Calculated properties

Compound, Symmetry, System, Method, Remark, Result, measured
Ta2WMoC4, P3m1, in the Ta2WMoN4 lattice, PBEsol, -, basal-plane ρe-ph at 300 K 42.89 μΩ·cm; phonon-limited resistivity along the c axis at 300 K 90.18 μΩ·cm; dimensionless electron–phonon coupling λel-ph 1.032; mean free path of electrons at 300 K 1.998 nm, -
Cu5InTe, P4/mmm, on the lattice of Ni5InTe, r2SCAN, -, basal-plane ρe-ph at 300 K 10.11 μΩ·cm; phonon-limited resistivity along the c axis at 300 K 13.64 μΩ·cm; dimensionless electron–phonon coupling λel-ph 0.237; mean free path of electrons at 300 K 14.56 nm, -
CoAuIn3, P3m1, -, r2SCAN, -, basal-plane ρe-ph at 300 K 9.525 μΩ·cm; phonon-limited resistivity along the c axis at 300 K 19.79 μΩ·cm; dimensionless electron–phonon coupling λel-ph 0.164; mean free path of electrons at 300 K 17.66 nm, -
TiZn3, P4/mmm, -, PBEsol, -, basal-plane ρe-ph at 300 K 10.55 μΩ·cm; phonon-limited resistivity along the c axis at 300 K 16.59 μΩ·cm; dimensionless electron–phonon coupling λel-ph 0.287; mean free path of electrons at 300 K 9.024 nm, -
La3Al, I4/mmm, -, PBEsol, doubtful, basal-plane ρe-ph at 300 K 87.74 μΩ·cm; phonon-limited resistivity along the c axis at 300 K 105.5 μΩ·cm; dimensionless electron–phonon coupling λel-ph 1.757; mean free path of electrons at 300 K 1.314 nm, "La3Al (Pm-3m): electron–phonon coupling constant 0.88 (single crystal, by McMillan's formula, McMillan equation)"
SrPd2Zn, R-3m, -, r2SCAN, -, basal-plane ρe-ph at 300 K 5.721 μΩ·cm; phonon-limited resistivity along the c axis at 300 K 15.89 μΩ·cm; dimensionless electron–phonon coupling λel-ph 0.176; mean free path of electrons at 300 K 22.77 nm, -
Ru3Ni, P-6m2, -, r2SCAN, -, basal-plane ρe-ph at 300 K 10.12 μΩ·cm; phonon-limited resistivity along the c axis at 300 K 13.86 μΩ·cm; dimensionless electron–phonon coupling λel-ph 0.376; mean free path of electrons at 300 K 6.126 nm, -
T′-phase La2CuO4, -, "(001) biaxial strain, ε = +1%", r2SCAN, -, basal-plane ρe-ph at 300 K 25.96 μΩ·cm; dimensionless electron–phonon coupling λel-ph 0.219; mean free path of electrons at 300 K 10.35 nm, -